ordered Sn₀.₅Ge₀.₅ (space group #44), biaxially strained by -1% in the (010) plane by GGA-PBE (remark: doubtful) -> density of states within about 0.2 eV of the Fermi energy 0.122 states/eV per atom
Ta (space group Fm-3m) by optB86b-vdW -> density of states within about 0.2 eV of the Fermi energy 1.217 states/eV per atom, mean Fermi speed 5.632 10⁵ m/s
NbZrTaSe₆ (space group #156) by GGA-PBE -> density of states within about 0.2 eV of the Fermi energy 0.398 states/eV per atom
perovskite MgCNi₃, +0.8% axial strain in the [001] direction by GGA-PBE -> density of states within about 0.2 eV of the Fermi energy 0.882 states/eV per atom, strain energy 0.561 meV per atom, uniaxial normal stress (compression negative) 2.041 GPa
RuCo₂Si₆ (space group #164) by revPBE -> density of states within about 0.2 eV of the Fermi energy 0.365 states/eV per atom
Fe₇Mo (space group #229) by LDA (VWN) -> density of states within about 0.2 eV of the Fermi energy 0.736 states/eV per atom, spin polarisation near the Fermi level 9.30 %, maximum spin magnetic moment on a single atom 2.327 μ_B
fluorite-type PtSn₂ (space group #225) by MS2 -> density of states within about 0.2 eV of the Fermi energy 0.329 states/eV per atom
Li₃RuC₄ (space group #71) by GGA-PBEsol -> density of states within about 0.2 eV of the Fermi energy 0.290 states/eV per atom
Ge₃C₂ (space group #44), lattice fixed to that of Si₃C₂ by rev-vdW-DF2 -> density of states within about 0.2 eV of the Fermi energy 0.126 states/eV per atom
CuO (space group #131) by GGA-PBEsol -> density of states within about 0.2 eV of the Fermi energy 0.559 states/eV per atom, mean Fermi speed 2.971 10⁵ m/s, Hill shear modulus 22.12 GPa, VRH Young's modulus 63.50 GPa, second-order elastic constant C11 219.4 GPa, second-order elastic constant C12 88.98 GPa [expt.: CuO (C2/c): shear modulus 47 GPa (polycrystal, measured elastic data extrapolated to full density), Young's modulus 125 GPa (polycrystal, measured elastic data extrapolated to full density)]
In₄N₃As (space group #38) by GGA-PBE -> density of states within about 0.2 eV of the Fermi energy 0.123 states/eV per atom
breithauptite (NiSb) (space group P63/mmc) by LAK -> density of states within about 0.2 eV of the Fermi energy 0.406 states/eV per atom, mean Fermi speed 7.595 10⁵ m/s
Mo3SiC4 (space group P-43m) by optB86b-vdW -> density of states within about 0.2 eV of the Fermi energy 0.692 states/eV per atom
ZrPt3Si3Ge (space group Pm), at 4 GPa by GGA-PBEsol -> density of states within about 0.2 eV of the Fermi energy 0.421 states/eV per atom
ordered Ga₀.₆In₀.₄Sb (space group #160) by GGA-PBEsol (remark: doubtful) -> density of states within about 0.2 eV of the Fermi energy 0.028 states/eV per atom
ordered Sn₀.₂₅Ge₀.₇₅Te (space group #6), biaxially strained by -2% in the (001) plane by vdW-DF (remark: doubtful) -> density of states within about 0.2 eV of the Fermi energy 0.057 states/eV per atom